Calculated properties

crystal & symmetry & system & functional & remark & result & experiment \\
\hline
face-centered cubic iridium & - & under uniaxial strain of +1.6% in the [110] direction, other dimensions fixed & vdW-DF-cx & - & electronic DOS in a window of about ±0.2 eV centered on the Fermi energy 0.956 states/eV per atom; avg. Fermi velocity v$_{F}$ 7.600 10⁵ m/s; intraband plasma frequency ω$_{p}$ (isotropic average) 10.44 eV; direction-averaged ρλ 3.727 10⁻¹⁶ Ω m²; strain-induced change in total energy 7.637 meV/atom; tension-positive uniaxial stress 10.70 GPa & Ir (Fm-3m): product of resistivity and mean free path 3.8 10⁻¹⁶ Ω m² (film, 295 K, by Fuchs' model, Fuchs-Sondheimer fit of resistivity against thickness) \\
Ge7C & Pm & - & hybrid DFT (HSE06) & - & electronic DOS in a window of about ±0.2 eV centered on the Fermi energy 0.043 states/eV per atom; VRH shear modulus G 62.91 GPa; Young's modulus (Voigt–Reuss–Hill average) 151.2 GPa; VRH Poisson's ratio 0.202; empirically estimated Vickers hardness 9.499 GPa; polycrystalline longitudinal elastic wave velocity v$_{l}$ 5.558 km/s & - \\
cubic MnAl (manganese aluminum) & Pm$\bar{3}$m & -0.8% isotropic strain within the (110) plane & optPBE-vdW & - & electronic DOS in a window of about ±0.2 eV centered on the Fermi energy 1.083 states/eV per atom; avg. Fermi velocity v$_{F}$ 2.541 10⁵ m/s; spin polarization near E$_{F}$ -82.90 %; maximum local spin moment 1.842 μ_B; avg. in-plane stress (+ = tension) -2.080 GPa & unstrained MnAl (τ, P4/mmm): ordered moment 1.94 μB (for Mn) \\
tetragonal MgTiZn & P4/nmm & - & DFT-PBEsol & - & electronic DOS in a window of about ±0.2 eV centered on the Fermi energy 0.674 states/eV per atom; VRH shear modulus G 44.27 GPa; Young's modulus (Voigt–Reuss–Hill average) 109.6 GPa; c$_{11}$ 101.8 GPa; c$_{12}$ 54.27 GPa; c$_{13}$ 51.44 GPa & - \\
TiIrCu & Cmcm & on the lattice of ZrIrCu & DFT-PBEsol & - & electronic DOS in a window of about ±0.2 eV centered on the Fermi energy 0.778 states/eV per atom & - \\
hexagonal Ag$_{3}$Zn & P6$_{3}$/mmc & - & optPBE-vdW & - & electronic DOS in a window of about ±0.2 eV centered on the Fermi energy 0.261 states/eV per atom & - \\
orthorhombic ordered Sn$_{0.25}$Si$_{0.75}$ & Pmma & - & DFT-PBEsol & - & electronic DOS in a window of about ±0.2 eV centered on the Fermi energy 0.169 states/eV per atom & - \\
rhombohedral Mg$_{2}$Cu$_{3}$Si & R$\bar{3}$m & - & hybrid DFT (HSE06) & - & electronic DOS in a window of about ±0.2 eV centered on the Fermi energy 0.228 states/eV per atom & - \\
trigonal MoPt$_{2}$Au$_{2}$ & P$\bar{3}$m1 & - & HISS & - & electronic DOS in a window of about ±0.2 eV centered on the Fermi energy 0.519 states/eV per atom & - \\
tetragonal ScGeO & P4/nmm & - & DFT-PBEsol & doubtful & electronic DOS in a window of about ±0.2 eV centered on the Fermi energy 0.373 states/eV per atom & - \\
trigonal Ga$_{3}$AsSb$_{2}$ & P3m1 & at a pressure of 6 GPa & r2SCAN+SOC & - & electronic DOS in a window of about ±0.2 eV centered on the Fermi energy 0.012 states/eV per atom & - \\
Sc3Cu2Zn & P4/mmm & - & AM05 & - & electronic DOS in a window of about ±0.2 eV centered on the Fermi energy 0.776 states/eV per atom & - \\
SrPdP & P63/mmc & - & MS-B86bl & - & electronic DOS in a window of about ±0.2 eV centered on the Fermi energy 0.493 states/eV per atom & - \\
YNiGe2 & R-3m & - & DFT-PBEsol & - & electronic DOS in a window of about ±0.2 eV centered on the Fermi energy 0.332 states/eV per atom; avg. Fermi velocity v$_{F}$ 5.906 10⁵ m/s; VRH shear modulus G 51.11 GPa; Young's modulus (Voigt–Reuss–Hill average) 133.2 GPa; c$_{11}$ 213.8 GPa; c$_{12}$ 87.30 GPa & - \\
hexagonal LuAuGe & P6$_{3}$mc & - & DFT (r2SCAN) & doubtful: the average over energy may be far from the value at the Fermi level itself, and can even change the other way & electronic DOS in a window of about ±0.2 eV centered on the Fermi energy 0.192 states/eV per atom & - \\
monoclinic Al$_{2}$BiPTe$_{4}$ & P2/m & - & BEEF-vdW & - & electronic DOS in a window of about ±0.2 eV centered on the Fermi energy 0.437 states/eV per atom & - \\